Simulation summary

As measured, Ca2GeO4 (K2NiF4 type, I4/mmm) at ambient pressure has a = 3.7, c = 11.88 Å (298 K, X-ray powder diffraction) and a density of 4.42 g/cm³ (298 K, X-ray density, X-ray powder diffraction). Ca₂GeO₄ (calcium orthogermanate) (space group I4/mmm) (at 16 GPa) was studied in hybrid DFT (HSE06), where its lattice parameter a equals 3.616 Å, its c-axis lattice parameter equals 11.47 Å, its density equals 4.802 g cm⁻³ and its average distance from each atom to its closest neighbor equals 1.933 Å.

Within DFT (r2SCAN), Ta₆Mo (space group I4/mmm) (at 6 GPa) is found to have a lattice parameter a of 3.240 Å, a c-axis lattice parameter of 22.99 Å, a density of 16.26 g cm⁻³, an average distance from each atom to its closest neighbor of 2.803 Å, a shortest center-to-vertex distance in the Ta coordination polyhedron of 2.769 Å and a largest Ta–ligand distance in the first coordination shell of 3.363 Å.

Within r2SCAN+rVV10, Hf4NbS8Te2 (space group P3m1) (+2% uniaxial strain along [11-20]) is found to have a lattice parameter a of 3.645 Å, a c-axis lattice parameter of 30.42 Å, a density of 6.183 g cm⁻³, an average distance from each atom to its closest neighbor of 2.569 Å, a shortest center-to-vertex distance in the Te coordination polyhedron of 2.819 Å and a largest Te–ligand distance in the first coordination shell of 2.874 Å.

Within DFT (r2SCAN), Ag₂HgGeO₄ (space group Fmm2) is found to have a lattice parameter a of 6.662 Å, a cell length b of 6.844 Å, a c-axis lattice parameter of 10.68 Å, a density of 7.545 g cm⁻³ and an average distance from each atom to its closest neighbor of 1.948 Å.

Sc₄N₂Te₃ (space group Pnma) (-3% uniaxial strain along [100]) was studied in hybrid DFT (HSE06), where its lattice parameter a equals 6.616 Å, its cell length b equals 11.26 Å, its c-axis lattice parameter equals 10.74 Å, its density equals 4.905 g cm⁻³, its average distance from each atom to its closest neighbor equals 2.342 Å and its shortest center-to-vertex distance in the Sc coordination polyhedron equals 2.006 Å.

Ti5WRu4 (space group P4/mmm) was studied in DFT (PBEsol), where its lattice parameter a equals 3.052 Å, its c-axis lattice parameter equals 15.46 Å, its density equals 9.537 g cm⁻³ and its average distance from each atom to its closest neighbor equals 2.645 Å.

Experiment gives Mn2O3 (Ia-3) a = 9.411 Å (bixbyite, cubic) and a density of 5.032 g/cm³ (bixbyite, Tl2O3 type, 298 K, X-ray density). Mn₂O₃ (manganese(III) oxide) (space group Ia3̄) was studied in DFT (PBEsol), where its lattice parameter a equals 9.375 Å, its density equals 5.091 g cm⁻³ and its average distance from each atom to its closest neighbor equals 1.914 Å.

Within r2SCAN+D3(BJ), ZrTiSe₂Te₂ (space group P3m1) (at 3 GPa) is found to have a lattice parameter a of 3.709 Å, a c-axis lattice parameter of 12.29 Å, a density of 6.263 g cm⁻³, an average distance from each atom to its closest neighbor of 2.667 Å, a shortest center-to-vertex distance in the Ti coordination polyhedron of 2.535 Å and a largest Ti–ligand distance in the first coordination shell of 2.773 Å.

Within DFT (PBEsol), InGa₄Al₂N₇ (space group R3m) is found to have a lattice parameter a of 3.200 Å, a c-axis lattice parameter of 55.25 Å, a density of 5.550 g cm⁻³ and an average distance from each atom to its closest neighbor of 1.934 Å.

RuCoPbO₆ (space group P312) (-1.5% uniaxial strain along [0001]) was studied in DFT (r2SCAN), where its lattice parameter a equals 5.053 Å, its c-axis lattice parameter equals 4.825 Å, its density equals 7.209 g cm⁻³, its average distance from each atom to its closest neighbor equals 1.926 Å, its shortest center-to-vertex distance in the Ru coordination polyhedron equals 1.912 Å and its largest Ru–ligand distance in the first coordination shell equals 1.912 Å.

Within DFT (PBEsol), H₂CdF₄ (space group C2/m) is found to have a lattice parameter a of 10.40 Å, a cell length b of 3.917 Å, a c-axis lattice parameter of 3.921 Å, a density of 4.263 g cm⁻³, an average distance from each atom to its closest neighbor of 1.313 Å and a conventional unit cell angle β of 111.8 deg.

Experimentally, C6F4I2 (P21/c) has a = 6.219, b = 11.617, c = 5.788 Å (180 K, X-ray diffraction, on the paper's own axes). C₆F₄I₂ (space group P2₁/c) (at 1.5 GPa) was studied in HSE06+D3, where its lattice parameter a equals 7.793 Å, its cell length b equals 5.868 Å, its c-axis lattice parameter equals 8.747 Å, its density equals 3.385 g cm⁻³, its average distance from each atom to its closest neighbor equals 1.464 Å and its shortest center-to-vertex distance in the C coordination polyhedron equals 1.335 Å.

Within hybrid DFT (HSE06), K2CdSiTe4 (space group I-42m) (+1% biaxial strain in the (110) plane) is found to have a lattice parameter a of 8.686 Å, a c-axis lattice parameter of 7.314 Å, a density of 4.388 g cm⁻³, an average distance from each atom to its closest neighbor of 2.848 Å, a shortest center-to-vertex distance in the Cd coordination polyhedron of 2.881 Å and a largest Cd–ligand distance in the first coordination shell of 2.884 Å.

Within DFT (r2SCAN), NbNiSi₃ (space group Cmmm) (-0.8% uniaxial strain along [001]) is found to have a lattice parameter a of 3.833 Å, a cell length b of 20.25 Å, a c-axis lattice parameter of 3.654 Å, a density of 5.524 g cm⁻³, an average distance from each atom to its closest neighbor of 2.275 Å and a shortest center-to-vertex distance in the Nb coordination polyhedron of 2.706 Å.

Pd₂AuTe₆ (space group P3̄1m) was studied in DFT (r2SCAN), where its lattice parameter a equals 7.131 Å, its c-axis lattice parameter equals 5.186 Å, its density equals 8.546 g cm⁻³, its average distance from each atom to its closest neighbor equals 2.741 Å, its shortest center-to-vertex distance in the Au coordination polyhedron equals 2.833 Å and its largest Au–ligand distance in the first coordination shell equals 2.833 Å.

Experimentally, CO2 (solid, Pa-3) at ambient pressure has a density of 1.53 g/cm³. Within HSE06+D3, CO₂ (carbon dioxide) (space group Pbcn) (at 1 GPa) is found to have a lattice parameter a of 4.698 Å, a cell length b of 6.212 Å, a c-axis lattice parameter of 5.778 Å, a density of 1.734 g cm⁻³, an average distance from each atom to its closest neighbor of 1.161 Å and a shortest center-to-vertex distance in the C coordination polyhedron of 1.161 Å.

InBP₂ (space group P3m1) (-0.75% biaxial strain in the (0001) plane) was studied in DFT (r2SCAN), where its lattice parameter a equals 3.618 Å, its c-axis lattice parameter equals 12.64 Å, its density equals 4.346 g cm⁻³, its average distance from each atom to its closest neighbor equals 2.168 Å, its shortest center-to-vertex distance in the P coordination polyhedron equals 1.954 Å and its largest P–ligand distance in the first coordination shell equals 2.465 Å.

Within DFT (r2SCAN), BaCaN4 (space group C2) is found to have a lattice parameter a of 6.668 Å, a cell length b of 4.159 Å, a c-axis lattice parameter of 6.929 Å, a density of 4.158 g cm⁻³, an average distance from each atom to its closest neighbor of 1.646 Å and a conventional unit cell angle β of 104.0 deg.

Within DFT (r2SCAN), Pd₂Pt₂Al (space group I4/mmm) is found to have a lattice parameter a of 2.833 Å, a c-axis lattice parameter of 18.33 Å, a density of 14.23 g cm⁻³, an average distance from each atom to its closest neighbor of 2.646 Å, a shortest center-to-vertex distance in the Pd coordination polyhedron of 2.555 Å and a largest Pd–ligand distance in the first coordination shell of 2.852 Å.

Nb₄Mo₈IrRh₃ (space group Cm) (-3% biaxial strain in the (001) plane) was studied in DFT (r2SCAN), where its lattice parameter a equals 9.751 Å, its cell length b equals 9.721 Å, its c-axis lattice parameter equals 7.048 Å, its density equals 11.18 g cm⁻³, its average distance from each atom to its closest neighbor equals 2.525 Å and its shortest center-to-vertex distance in the Mo coordination polyhedron equals 2.408 Å.

Zr3TiCo4Ge4 (space group Pm) was studied in DFT (r2SCAN), where its lattice parameter a equals 6.471 Å, its cell length b equals 3.891 Å, its c-axis lattice parameter equals 7.112 Å, its density equals 7.862 g cm⁻³, its average distance from each atom to its closest neighbor equals 2.478 Å and its conventional unit cell angle β equals 90.11 deg.

Sc₅Co₄Ga (space group P4/mmm) was studied in DFT (PBEsol), where its lattice parameter a equals 3.108 Å, its c-axis lattice parameter equals 15.81 Å, its density equals 5.763 g cm⁻³, its average distance from each atom to its closest neighbor equals 2.679 Å, its shortest center-to-vertex distance in the Sc coordination polyhedron equals 2.640 Å and its largest Sc–ligand distance in the first coordination shell equals 3.108 Å.

In experiments on Pd3Sn (Pm-3m), a = 3.976 Å (single crystal, powder X-ray diffraction). Within DFT (r2SCAN), Cu3Au-type Pd₃Sn is found to have a lattice parameter a of 4.002 Å, a density of 11.35 g cm⁻³, an average distance from each atom to its closest neighbor of 2.830 Å, a shortest center-to-vertex distance in the Sn coordination polyhedron of 2.830 Å and a largest Sn–ligand distance in the first coordination shell of 2.830 Å.

As measured, C11H12FIN4O3 (P1) has a = 5.26, b = 7.157, c = 9.013 Å (single crystal, 293 K, single-crystal X-ray diffraction, on the paper's own axes). C₁₁H₁₂FIN₄O₃ (space group P1) was studied in r2SCAN+D3(BJ) (remark: doubtful: two programs disagree under rVV10), where its lattice parameter a equals 5.519 Å.